Compound  Symmetry  lab value  Theory  Remark  Result
Ba₂GdInTe₅  Cmc2₁, no. 36  a = 4.501, b = 20.064, c = 14.078 Å (153 K, diffraction, on the paper's own axes)  vdW-DF-cx  -  lattice constant a 4.543 Å; lattice constant b 20.008 Å; lattice constant c 13.975 Å
D022 TaPd3  I4/mmm  a = 3.88, c = 7.978 Å (D022)  SCAN  -  lattice constant a 3.879 Å; lattice constant c 7.949 Å
Pt₂Al₃  P3̄m1, no. 164  a = 4.207, c = 5.173 Å (Ni2Al3 type, powder XRD with LaB6 standard)  DFT-r2SCAN  -  lattice constant a 4.211 Å; lattice constant c 5.189 Å
thallium(I) telluride (Tl₂Te)  C2/c, no. 15  -  OFR2  -  lattice constant a 15.756 Å; lattice constant b 8.966 Å; lattice constant c 31.232 Å; cell angle β 100.10 degrees
Na6Si3OS8  P21/c  -  LAK  -  lattice constant a 6.773 Å; lattice constant b 14.203 Å; lattice constant c 17.492 Å; cell angle β 111.98 degrees
iridium disulfide (IrS₂)  Pnma, no. 62  a = 19.791, b = 3.567, c = 5.624 Å (diffraction, on the paper's own axes)  DFT-r2SCAN  -  lattice constant a 19.950 Å; lattice constant c 5.656 Å
wolframite indium tantalate  P2/c, no. 13  a = 4.829, b = 5.779, c = 5.159 Å (powder XRD, on the paper's own axes)  vdW-DF-cx  -  lattice constant a 4.843 Å; lattice constant b 5.811 Å; lattice constant c 5.171 Å; cell angle β 91.27 degrees
rutile TiO2  P42/mnm  a = 4.587, c = 2.954 Å (rutile, low temperature)  DFT-PBEsol  -  lattice constant a 4.591 Å; lattice constant c 2.939 Å
orthorhombic barium iodide  -  a = 8.922, b = 5.304, c = 10.695 Å (quoted from Brackett et al., on the paper's own axes)  optB86b-vdW  -  lattice constant a 8.835 Å; lattice constant b 5.253 Å; lattice constant c 10.662 Å
bowieite (rhodium(III) sulfide)  -  a = 8.462, b = 5.985, c = 6.138 Å (diffraction, on the paper's own axes)  DFT-r2SCAN  -  lattice constant a 8.514 Å; lattice constant c 6.164 Å
Cu₄O₃  I4₁/amd, no. 141  a = 5.84, c = 9.93 Å (paramelaconite, tetragonal)  AM05  -  lattice constant a 5.837 Å; lattice constant c 9.723 Å
Bi2CdS4  C2/m  a = 13.12, b = 3.986, c = 14.623 Å (single crystal, 296.2 K, single-crystal X-ray diffraction, on the paper's own axes)  rev-vdW-DF2  -  lattice constant a 13.143 Å; lattice constant b 4.003 Å; lattice constant c 14.620 Å; cell angle β 116.50 degrees
orthorhombic BaZn₂As₂  -  a = 10.01, b = 4.246, c = 10.91 Å (diffraction, on the paper's own axes)  MS2  -  lattice constant a 9.893 Å; lattice constant b 4.222 Å; lattice constant c 10.809 Å
carobbiite (potassium fluoride)  -  a = 5.347 Å (298 K)  SCAN  -  lattice constant a 5.285 Å
Cs₃Bi₂I₆Cl₃  P3̄m1, no. 164  a = 8.244, c = 10.034 Å (trigonal layered <111> halide perovskite, 300 K, synchrotron powder XRD refinement)  rVV10  -  lattice constant a 8.275 Å; lattice constant c 9.996 Å
PrNi₅  P6/mmm, no. 191  a = 4.958, c = 3.98 Å (diffraction)  OFR2  -  lattice constant a 4.915 Å; lattice constant c 3.912 Å
Cs₂ZnGe₃S₈  P2₁/c, no. 14  -  HSEsol  it relaxed far from the starting structure  lattice constant a 7.242 Å; lattice constant b 16.870 Å; lattice constant c 15.500 Å; cell angle β 124.06 degrees
La₃CuGeSe₇  P6₃, no. 173  a = 10.725, c = 6.133 Å (diffraction)  DFT-PBE  -  lattice constant a 10.804 Å; lattice constant c 6.214 Å
Ca₄Al₆WO₁₆  I4̄3m, no. 217  a = 9.29 Å (diffraction)  DFT-PBEsol  -  lattice constant a 9.367 Å
FeTe₂O₅Br  P2₁/c, no. 14  -  r2SCAN0  -  lattice constant a 13.508 Å; lattice constant b 6.587 Å; lattice constant c 14.357 Å; cell angle β 108.19 degrees
SrCrO4  P21/c  a = 7.065, b = 7.376, c = 6.741 Å (monazite-type, P21/n setting, powder XRD, on the paper's own axes)  rVV10  -  lattice constant a 6.782 Å; lattice constant b 7.428 Å; lattice constant c 8.647 Å; cell angle β 126.74 degrees
tetragonal scheelite bismuth vanadate  -  a = 5.147, c = 11.722 Å (tetragonal scheelite type)  AM05  -  lattice constant a 5.115 Å; lattice constant c 11.616 Å
A15 Nb₃Au  -  a = 5.2 Å (A15)  BEEF-vdW  -  lattice constant a 5.251 Å
Fe2B2O5  P-1  a = 3.231, b = 6.157, c = 9.355 Å (single crystal, single-crystal diffraction, on the paper's own axes)  DFT-PBE  -  lattice constant a 3.141 Å; lattice constant b 6.542 Å; lattice constant c 8.948 Å; cell angle α 103.12 degrees; cell angle β 88.62 degrees; cell angle γ 94.13 degrees